r²SCAN+D3(BJ) predicts that AgCu4Y (F-43m) (on the lattice of YPd4Ag) has a calculated bandgap of 0.00 eV.

GGA-PBEsol predicts that AuGaSe2 (P42/m) (+2% biaxial strain in the (110) plane, other dimensions held) has a calculated bandgap of 2.04 eV.

HSE gives Au2Pb5O8 (I4/mmm) a calculated bandgap of 0.63 eV.

DD-PBE0 predicts that BAl4As4Sb (I-4m2) (+3% shear strain between [100] and [001]) has a calculated bandgap of 0.87 eV.

LAK gives In2AsSb (R3m) a calculated bandgap of 0.00 eV. In experiments on InAs0.50Sb0.50 (alloy, zinc blende, F-43m), the band gap is 0.11 eV (film, 5 K, magneto-infrared transmission).

HSE gives RbCsTeF6 (P3) (+1% biaxial strain in the (0001) plane, other dimensions held) a calculated bandgap of 6.27 eV.

HSE gives SbAlO2S (P4mm) a calculated bandgap of 2.05 eV.

MS0 gives Al4P2BiSb (P-4m2) a calculated bandgap of 0.71 eV.